Simulation summary

Formula; Space group; Case; expt.; Functional; Result
Ba3GaS4Cl; I4/mcm, no. 140; -; Ba3GaS4Cl (Pnma): volume = 27.44 Å³/atom (153 K, diffraction); r²SCAN; mean atomic volume 27.2 Å³/atom
cerium cadmium antimonide (Ce2CdSb4); P-4m2, no. 115; -; -; r²SCAN; formation energy per atom -0.86 eV per atom
Cu3AlS4; Pmn21; -; -; r2SCAN+rVV10; formation energy per atom -0.61 eV per atom
NaMnCrBr6; F-43m; -; -; r2SCAN+U; net magnetization 0.89 μB per atom
IrPt2Zn5 intermetallic; Pnma, no. 62; -; -; r2SCAN+rVV10; bulk modulus B 176 GPa
potassium copper fluoride (KCuF4); I4/mcm, no. 140; -; -; DD-r2SCANH with spin-orbit coupling; lowest direct band-to-band transition energy minus band gap in DD-r2SCANH 0.03 eV
Cr2Fe3NiPt2; Fmmm; -; -; r²SCAN; "largest atom-resolved magnetic moment 3.17 μB; Js 0.20 T; absolute DOS spin polarization at EF 86 %; energy gain of the FM state over the most stable alternative spin configuration -319 meV per magnetic atom"
Hf7O8N4; P1; compare: mixture; -; GGA-PBEsol; "volume calculated with the PBEsol functional 11.79 Å³/atom; E_f (PBEsol) -2.862 eV per atom"
kesterite Ag2CdSnSe4; -; -; -; r2SCAN+rVV10; bulk modulus B 51 GPa
LiNiO2; C2/c; -; -; r²SCAN; "current spin polarization along the optimal direction 0.0 %; maximum altermagnetic spin splitting 0.00 eV; mean altermagnetic spin-splitting energy ⟨ΔE⟩ 0.000 eV; energy of the lowest non-altermagnetic order relative to the lowest altermagnetic order -3.3 meV per magnetic atom"
YNiPt2 intermetallic; P6_3/mmc, no. 194; -; -; r²SCAN; "largest atom-resolved magnetic moment 0.84 μB; Js 0.16 T; absolute DOS spin polarization at EF 36 %; energy gain of the FM state over the most stable alternative spin configuration 8.9 meV per magnetic atom"
copper bismuth oxide; C2/c, no. 15; -; Bi2CuO4 (P4/ncc): ordered moment = 0.93 μB (for Cu, 1.5 K, neutron powder diffraction); r²SCAN; "largest atom-resolved magnetic moment 0.62 μB; Js 0.00 T; energy gain of the FM state over the most stable alternative spin configuration -10 meV per magnetic atom"
cesium manganese tantalum sulfide (CsMnTaS4); I-4, no. 82; -; -; r²SCAN; net magnetization 0.00 μB per atom
molybdenum chromium carbide (MoCr2C2); Pnma, no. 62; -; -; GGA-PBE; "mass per unit volume 7.81 g/cc; energy above the lowest-energy combination of other phases 32 meV/atom; cohesive energy 6.14 eV per atom; DOS at the Fermi level 0.55 per eV per atom"
Au3Zn4 intermetallic; I-43d, no. 220; -; -; GGA-PBE; "mass per unit volume 11.78 g/cc; energy above the lowest-energy combination of other phases 63 meV/atom; cohesive energy 2.08 eV per atom; DOS at the Fermi level 0.32 per eV per atom"
lithium magnesium fluoride (LiMgF3); C2/m, no. 12; -; -; PBE0; mean atomic volume 10.9 Å³/atom
SmOCl; P4/nmm; -; -; r²SCAN; "mass per unit volume 6.24 g/cc; energy above the lowest-energy combination of other phases -173 meV/atom"
thallium chromium oxide (TlCrO2); R-3m, no. 166; -; -; r²SCAN; net magnetization 0.70 μB per atom
KZr2Ga2Te2; I4/mmm; -; -; r²SCAN; formation energy per atom -0.83 eV per atom
magnesium zinc antimonide (MgZnSb); P-3m1, no. 164; -; -; HSE; calculated band gap Eg 0.00 eV
ReO3; P42/mnm; -; ReO3 (Pm-3m): formation enthalpy = -588.9 kJ/mol (298 K, Barin thermochemical tables); GGA-PBE; formation energy per atom -1.47 eV per atom
Sr2CaMgSn2 intermetallic; Pmc2_1, no. 26; -; -; HSE; mean atomic volume 32.4 Å³/atom
RbSrBi; Pnma; -; -; r²SCAN; r2SCAN electronic dielectric constant 6.58
Cs2PbF6; P-3m1; -; -; GGA-PBE; net magnetization 0.00 μB per atom